Computed values

Within HSEsol, tetragonal CdRh5 (space group P4/mmm, tetragonal) (under uniaxial strain of +2.4% in the [110] direction, other dimensions fixed) is found to have a calculated band gap of 0.00 eV.
Within DFT-r2SCAN, V2NbRu (space group P4/mmm) is found to have a N(E) within ~0.4 eV of EF of 0.627 states/eV per atom and a maximum phonon frequency at Γ (simulation cell) of 313.0 cm⁻¹.
Within GFN1-xTB (tight binding), rhombohedral Ga6InP7 (space group R3m, rhombohedral) (under biaxial strain of +2% in the (0001) plane) is found to have a total energy per atom referenced to zero strain of 8.051 meV per atom and an average in-plane normal stress (+ tensile, − compressive) of 2.733 GPa.
orthorhombic MgPt3 (space group Cmmm, orthorhombic) was studied in r2SCAN-L, where its atomic volume equals 15.6 Å^3/atom. Experiment gives MgPt3 (P4/mmm) a volume of 14.00 Å³/atom (diffraction).
Within DFT-r2SCAN, monoclinic CdLi2S3SeSn (space group Cm, monoclinic) is found to have an atomic volume of 23.5 Å^3/atom.
tetragonal In5P4Sb (space group I-4, tetragonal) was studied in PET-OMat-S (machine-learned potential), where its elastic stiffness constant C44 equals 37.20 GPa, its isotropic Poisson ratio (VRH) equals 0.269, its Vickers hardness predicted by an empirical model equals 4.270 GPa, its vL (polycrystal) equals 4.304 km s⁻¹, its transverse elastic wave velocity in the polycrystal equals 2.421 km s⁻¹ and its Debye temperature (elastic) equals 263.4 K.
Within DFT-PBEsol, WZ indium monoarsenide (-4.5% biaxial strain parallel to (0001), zero out-of-plane strain) is found to have a total energy per atom referenced to zero strain of 53.60 meV per atom and an average in-plane normal stress (+ tensile, − compressive) of -7.417 GPa.
tetragonal Ge2IrPtTi2 (space group P-4m2, tetragonal) was studied in DFT-r2SCAN, where its vL (polycrystal) equals 4.905 km s⁻¹, its transverse elastic wave velocity in the polycrystal equals 2.263 km s⁻¹ and its Debye temperature (elastic) equals 292.5 K.
Within N12-SX, hexagonal BaO18Sr5Zr6 (space group P-6m2, hexagonal) (remark: doubtful: it includes the strain energy of another functional's geometry) is found to have a BaZrO3–SrZrO3 mixing energy (P63/mmc endmembers as reference) of 0.739 meV per atom.
Within DFT-PBEsol, Sn2O3 (space group P21/c) is found to have a low-frequency dielectric constant of 20.6.
Within PET-OMat-S (machine-learned potential), VNb2 (space group I4/mmm) (on the lattice of VMo2) is found to have a lowest q = 0 optical phonon frequency ν_opt (minus sign if imaginary) of 189.8 cm⁻¹.
Within SevenNet-l3i5 (machine-learned potential), barium monoferrite (BaFe2S4) (space group I4/m) is found to have a ΔEf of -0.90 eV/atom.
Within PET-MAD-S 1.6 (machine-learned potential), monoclinic Ge2SiSn5 (space group Cm, monoclinic) is found to have an atomic volume of 30.2 Å^3/atom.
Within DFT-HSE06, rhombohedral TeO3 (tellurium(VI) oxide) (space group R-3c, rhombohedral) (+1.6% biaxial strain parallel to (10-10), zero out-of-plane strain) is found to have a calculated band gap of 2.62 eV. Experimentally, unstrained TeO3 (R-3c) has a band gap of 3.1 eV (reanalysis of a published diffuse reflectance spectrum).
HfTi2V6Mn3 (space group Immm) (-2.4% biaxial strain in the (001) plane) was studied in DFT-PBEsol (remark: without LO-TO splitting), where its highest Γ-point phonon frequency equals 317 cm⁻¹.
tetragonal Al4FeHf3 (space group P4/mmm, tetragonal) was studied in PET-OMat-S (machine-learned potential), where its ΔEf equals -0.35 eV/atom.
CdHg3STe3 (space group Amm2) (+1.6% biaxial strain in the (001) plane, other dimensions held) was studied in DFT-PBEsol, where its calculated band gap equals 0.00 eV.
tetragonal AgAl2NiRu (space group I4mm, tetragonal) (+2.25% biaxial strain parallel to (001), zero out-of-plane strain) was studied in DFT-r2SCAN, where its ab-plane electron-phonon resistivity at 300 K equals 11.13 μΩ-cm, its phonon-limited electrical resistivity ρc at 300 K equals 15.04 μΩ-cm, its electron-phonon interaction constant lambda equals 0.226 and its electron MFP at 300 K equals 11.97 nm.
Within SevenNet-l3i5 (machine-learned potential), trigonal Ag2LaSb2Sr (space group P-3m1, trigonal) (cell parameters taken from SrLaPd2Sb2) is found to have a lowest q = 0 optical phonon frequency ν_opt (minus sign if imaginary) of 57.18 cm⁻¹.
orthorhombic B3V2 (space group Cmcm, orthorhombic) (uniaxially strained by +3% along [100]) was studied in PET-OMat-S (machine-learned potential), where its total energy per atom referenced to zero strain equals 9.093 meV per atom and its uniaxial stress (tension positive) equals 10.89 GPa.
tetragonal GeO4Ti (space group I-4m2, tetragonal) (cell parameters taken from TiSnO4) was studied in DFT-r2SCAN, where its mean NN distance equals 1.974 Å and its average nearest-neighbor distance at the 6-coordinate Ge site equals 1.976 Å.
Within r2SCAN+D3(BJ)-ATM, cubic Ba2O6TiZr (space group Fm-3m, cubic) is found to have an average high-frequency dielectric constant of 5.126, a mean long-wavelength refractive index of 2.264 and a ne − no of 0.000.
tetragonal BNiRh2Y (space group P4/mmm, tetragonal) was studied in DFT-PBEsol, where its N(E) within ~0.2 eV of EF equals 0.064 states/eV per atom, its G_VRH equals 85.78 GPa, its E_Hill equals 223.8 GPa, its elastic stiffness constant C11 equals 361.6 GPa, its elastic stiffness constant C12 equals 121.2 GPa and its elastic stiffness constant C13 equals 108.0 GPa.
Within DFT-r2SCAN, triclinic AgHgLiSe3SiTe (space group P1, triclinic) is found to have an electron effective mass m* of 0.16 mₑ.